First-principles data

compound	symmetry	case	functional	remark	volume [Å³ per atom]	lab value
AlSiS	R-3m	under biaxial strain of +1.5% in the (0001) plane	r2SCAN+rVV10	-	22	-
GaIn2AsSb2	P3m1	under biaxial strain of +0.75% in the (0001) plane	SG4	-	31	-
MgSbO2F	P21/m	-	rVV10	-	14	-
GaPSe4	P-42c	pressure: 0.5 GPa	r2SCAN+D3(BJ)	-	27	-
Pt2B	P63/mmc	+1.5% biaxial strain in the (0001) plane	HSE	-	13	-
Ti2Se	P63/mmc	-	r2SCAN+SOC	-	18	Ti2Se (Pnnm): volume 16.46 Å³/atom (diffraction)
SnInTe3	P-31m	-	optPBE-vdW	-	36	-
TaNb4Mo	Cmmm	-2% uniaxial strain along [100]	r²SCAN	-	17	-
MnNbTe4	P2/m	-	rVV10	-	28	-
Ge5C	P21	uniaxial strain ∥ [010]: +3%	GGA-PBEsol	-	17	-
Sn2CdBeP4	I-4	-	GGA-PBEsol	-	22	-
Y2Ba3S6	I4/mmm	-	r2SCAN+D3(BJ)	-	30	-
TiTlAuAg2Te4	P-42m	-	MACE-MPA-0 (machine-learned potential)	-	35	-
Co2Al3	I4/mmm	-	r²SCAN	-	12	-
CsVCl6	R-3	-	DFT-LDA	-	24	-
MgYAu2Cd2	P-3m1	-	PET-MAD-S 1.6 (machine-learned potential)	-	21	-
ordered Mg0.5Cd0.5SiAs2	I-4	-	GGA-PBEsol	-	24	-
V3GeS8	Immm	-	r²SCAN	-	19	-
ordered MoS1.25Se0.75	Cm	-	GFN1-xTB (tight binding)	doubtful: it relaxed to a cell whose proportions differ from the given one's by over 8%	19	-
Ga2ZnMgSr	I-4m2	pressure: 3 GPa	vdW-DF3-opt1	-	20	-
AlAgPdHf	F-43m	pressure: 5 GPa	r²SCAN	-	16	-
ZnCsSb	P-6m2	-	LAK	-	38	-
InCuLa4	P4/mmm	-	HSE	doubtful: it relaxed to a cell whose proportions differ from the given one's by over 8%	32	-
SrLi4Sb2	R-3m	-	DFT-LDA	-	22	-
HgSbAs	P3m1	-	optB86b-vdW	-	27	-
NbAu5	Cmmm	-1.6% uniaxial strain along [001]	r2SCAN+D3(BJ)	-	17	-
barium disulfide (BaS2)	Immm	under biaxial strain of +3.6% in the (010) plane	AM05	-	31	unstrained BaS2 (C2/c): volume 29.04 Å³/atom (diffraction)
ordered In0.4Ga0.4Al0.2As	I-4m2	-	GGA-PBEsol	-	25	-
Hf4AlPb	I422	-	r2SCAN+SOC	-	21	-
ordered Cd0.4Hg0.4Zn0.2S	R3m	under biaxial strain of +0.75% in the (0001) plane	Stillinger-Weber (force field)	-	24	-
SnZnPAs	R3m	-	DFT-LDA	-	23	-
ordered InP0.8Sb0.2	I-4m2	under biaxial strain of -2% in the (001) plane	BEEF-vdW	-	28	-